First-principles data

Q: What does r2SCAN give for AuCuSn2 (Pmma) (remark: doubtful: it includes the strain energy of another functional's geometry)?
A: The formation energy per atom is 0.0 eV atom⁻¹.

Measurements on OsS2 (Pa-3) find a volume of 14.79 Å³/atom (diffraction).
Task: estimate the PBE result for pyrite-type OsS2 (Pa-3).
Answer: volume 15 Å³/atom

Q: What does PET-OMat-S (machine-learned potential) give for L12 Ni3Ge (remark: without LO-TO splitting)?
A: The highest-frequency Γ mode without LO–TO splitting is 287 cm⁻¹.

Experiment gives unstrained NiCl2 (R-3m) a volume of 20.31 Å³/atom (diffraction).
Task: estimate the rev-vdW-DF2 result for CdCl2-type NiCl2 ((0001) in-plane biaxial strain of +2%).
Answer: volume 20 Å³/atom